Calculated properties

We ran r2SCAN meta-GGA on BeTe (F-43m) (+2.4% uniaxial strain along [110], other dimensions held) and found that its hole mass (harmonic mean over directions) is 0.294 m_e, its energy relative to the unstrained cell is 4.731 meV/atom and its uniaxial stress, positive in tension is 2.716 GPa.
When 15R-SiC (+1.6% uniaxial strain along [1-100], other dimensions held) is calculated with DFT-LDA, the calculated smallest direct gap is 3.159 eV. As measured, unstrained SiC (3C, F-43m) has a smallest direct gap of 6.0 eV (298 K).
We ran MACE-MPA-0 (machine-learned potential) on BiSbTe3 (C2/m, #12) (remark: doubtful: it includes the strain energy of another functional's geometry) and found that its formation energy is -0.15 eV/atom.
We ran r2SCAN meta-GGA on InAl5P2As4 (P3m1, #156) and found that its hole mass (harmonic mean over directions) is 0.311 m_e.
When Heusler Co2FeIn (Fm-3m) is calculated with MGGAC, the net magnetic moment is 1.39 μB/atom.
When C3H3BrN2S3 (P2_1/m, #11) is calculated with r²SCAN+D3(BJ), the volume is 16.3 Å³/atom.
We ran r2SCAN meta-GGA on AgCd2AlSe4 (Cm, #8) (+3% uniaxial strain along [100]) and found that its volume is 27.0 Å³/atom.
When Fe4CuPd2Ni (P4/mmm) is calculated with MACE-MPA-0 (machine-learned potential), the shear modulus (Hill average) is 59.00 GPa, the Young's modulus (Hill average) is 156.9 GPa, the elastic constant C11 is 257.8 GPa, the elastic constant C12 is 61.03 GPa, the elastic constant C13 is 127.7 GPa and the elastic constant C33 is 239.2 GPa.
When RuGa2 (Fddd, #70) is calculated with HSE06 hybrid DFT, the density is 9.526 g/cm³, the mean distance to the nearest neighbour is 2.556 Å, the lattice constant a is 4.727 Å, the lattice constant b is 8.173 Å, the lattice constant c is 8.682 Å and the mean distance from the Ru site to its 10 nearest neighbours is 2.659 Å. As measured, it has a = 8.19, c = 8.712 Å (orthorhombic TiSi2 type, ceramic, powder XRD, on the paper's own axes).
We ran GGA-PBEsol on BaNiSe3 (P6_3/mmc, #194) and found that its volume is 22.9 Å³/atom.
We ran PET-OMat-S (machine-learned potential) on PuRu (Pm-3m) (+1.6% uniaxial strain along [110]) and found that its energy relative to the unstrained cell is 0.814 meV/atom and its uniaxial stress, positive in tension is 0.879 GPa.
When CsVN2 (Fd-3m, #227) is calculated with GGA-PBEsol, the bulk modulus is 113 GPa.